Computed values

Calculations on ordered Sn<sub>0.625</sub>Ge<sub>0.125</sub>Si<sub>0.25</sub> (Cm, #8) with GFN1-xTB (tight binding) yield a volume of 29.1 Å^3/atom.
Calculations on Br<sub>2</sub>Ca<sub>6</sub>ClSb<sub>3</sub> (P31m, #157) with PBEsol yield a CBM effective mass of 0.31 m_e.
Calculations on NbS<sub>2</sub>Te<sub>2</sub>W (P3m1, #156) (uniaxially strained by -2% along [11-20]) with rev-vdW-DF2 yield a calculated bandgap energy of 0.00 eV.
With HSE06@PBE, we obtain for an isolated sheet of ordered GeSe<sub>0.5</sub>Te<sub>0.5</sub> (both in-plane lattice constants changed by +0.5%) a calculated bandgap energy of 1.02 eV.
Calculations on Ni<sub>3</sub>PdSi<sub>4</sub> (Pm, #6) (uniaxially strained by -1.2% along [010]) with MACE-MPA-0 (machine-learned potential) yield a volume of 12.7 Å^3/atom.
With PBEsol, we obtain for GeSiO4 (I41md) (+1% biaxial strain in the (001) plane) a strain along the (001) plane normal of -0.541 %.
As measured, AuZn (Pm-3m) has a formation enthalpy of -46.1 kJ/mol (298 K). With PBEsol, we obtain for AuZn (P6<sub>3</sub>/mmc, #194) a ΔE<sub>f</sub> of -0.12 eV per atom.
Calculations on Co<sub>8</sub>NiTaW<sub>2</sub> (Pmm2, #25) with MACE-MPA-0 (machine-learned potential) yield a bulk modulus B of 252 GPa.
With SCAN, we obtain for Hf<sub>3</sub>O<sub>8</sub>Sn (Cmmm, #65) (remark: doubtful: it includes the strain energy of another functional's geometry) a ΔE<sub>f</sub> of -3.27 eV per atom.
Calculations on AgIn<sub>2</sub>LiTe<sub>4</sub> (I-4, #82) with PBE+D3 yield an elastic stiffness constant C<sub>13</sub> of 30.52 GPa, an elastic stiffness constant C<sub>33</sub> of 47.22 GPa and an elastic stiffness constant C<sub>44</sub> of 18.08 GPa.
In the lab, GaN (P63mc) shows a band gap of 3.4 eV (2H). With PBEsol, we obtain for GaN a calculated min. direct gap of 1.875 eV.
With LDA, we obtain for an isolated sheet of C (uniaxial strain ε<sub>yy</sub> = -0.5%, y in-plane and ⊥ shortest lattice vector) a frequency of the lowest Γ-point optical mode (negative values denote imaginary frequencies) of 893.3 1/cm.
With PBE+D3(BJ), we obtain for BiBr<sub>8</sub>Ta (P2/m, #10) (remark: doubtful) a CBM effective mass of 0.58 m_e.
With HSE06@PBE, we obtain for a sheet of GeSb2Te4 (-0.5% uniaxial strain in its plane, at right angles to a shortest lattice vector) a calculated bandgap energy of 0.66 eV.
Calculations on F<sub>6</sub>Na<sub>3</sub>Y (Fm-3m, #225) with SCAN (remark: doubtful) yield a directionally averaged hole effective mass (harmonic mean) of 4.634 m_e.
Calculations on La<sub>2</sub>O<sub>5</sub>Re (P4/n, #85) with MACE-MPA-0 (machine-learned potential) yield a ΔE<sub>f</sub> of -2.99 eV per atom.
When ZrN (Fm-3m) is measured, the volume is 11.99 Å³/atom (diffraction). Calculations on rock-salt ZrN (Fm-3m) with r2SCAN yield a volume of 12.1 Å^3/atom.
With PBEsol, we obtain for Ag<sub>2</sub>Au<sub>3</sub>In<sub>2</sub>Sn<sub>3</sub> (Pm, #6) (at 1.5 GPa) a volume of 21.4 Å^3/atom.
With PBEsol, we obtain for ordered Si<sub>0.5</sub>Ge<sub>0.5</sub> (I-4m2, #119) a density ρ of 5.032 g cm⁻³, a mean distance to the closest neighbouring atom of 2.558 Å, an a-axis length of 4.930 Å, a c-axis lattice parameter of 2.735 Å and an average of the 6 shortest interatomic distances from the Ge site of 2.617 Å.
In experiments on GaP (F-43m), the smallest direct gap is 2.77 eV (298 K, spectroscopic ellipsometry). Calculations on GaP (Pa-3, #205) with LDA yield a calculated min. direct gap of 0.183 eV.
Calculations on La<sub>2</sub>O<sub>6</sub>ScTi (Fm-3m, #225) with PBE yield a N(E) within ~0.2 eV of E<sub>F</sub> of 0.468 states/eV per atom.
In experiments on unstrained O2Ti (P42/mnm), the volume is 10.41 Å³/atom (diffraction). Calculations on rutile O<sub>2</sub>Ti (biaxially strained by -0.5% in the (001) plane) with r2SCAN yield a volume of 10.3 Å^3/atom.
Calculations on NiAs-type SnCu (P63/mmc) (-3% uniaxial strain along [0001]) with r²SCAN+SOC (remark: doubtful) yield a strain energy per atom of 7.573 meV per atom.
With PBEsol, we obtain for Si2GeO6 (C222) (-1% uniaxial strain along [100]) a calculated min. direct gap of 4.625 eV.
In experiments on unstrained O3SrTi (Pm-3m), the volume is 11.91 Å³/atom (diffraction). Calculations on cubic O<sub>3</sub>SrTi (uniaxially strained by +1% along [110]) with PBE yield a volume of 12.3 Å^3/atom.
With PBEsol, we obtain for Cd<sub>2</sub>Te<sub>3</sub>Zn (I-4m2, #119) an a-axis length of 4.481 Å, a c-axis lattice parameter of 19.15 Å, a density ρ of 5.814 g cm⁻³, a mean distance to the closest neighbouring atom of 2.727 Å, a shortest Cd–neighbor distance in the first coordination shell of 2.797 Å and a longest Cd–neighbour distance in the first coordination sphere of 2.801 Å.
In the lab, O3PbTi (P4mm) at ambient pressure shows a bulk modulus of 81.56 GPa. With CHGNet 0.3.0 (machine-learned potential), we obtain for O<sub>3</sub>PbTi (Pm-3m, #221) (at 20 GPa) a bulk modulus B of 256 GPa.
Calculations on W3PtS2Se6 (P3m1) with optB88-vdW yield a N(E) within ~0.4 eV of E<sub>F</sub> of 0.234 states/eV per atom.
Calculations on Al<sub>5</sub>Ta<sub>3</sub> (Pmmm, #47) with MACE-MPA-0 (machine-learned potential) yield a volume of 16.2 Å^3/atom.
Calculations on CFe<sub>4</sub>SnTi<sub>2</sub> (P4/mmm, #123) (at 4 GPa) with revTPSS yield a calculated bandgap energy of 0.00 eV.
Calculations on Sb<sub>4</sub>SrZn<sub>4</sub>Zr (P2/m, #10) (biaxially strained by -1.5% in the (001) plane) with PET-OMat-S (machine-learned potential) yield a strain energy per atom of 1.391 meV per atom and a mean in-plane stress σ<sub>∥</sub> (positive = tensile) of -0.580 GPa.
With LAK, we obtain for KO<sub>6</sub>ScZr<sub>2</sub> (Amm2, #38) a calculated bandgap energy of 4.00 eV.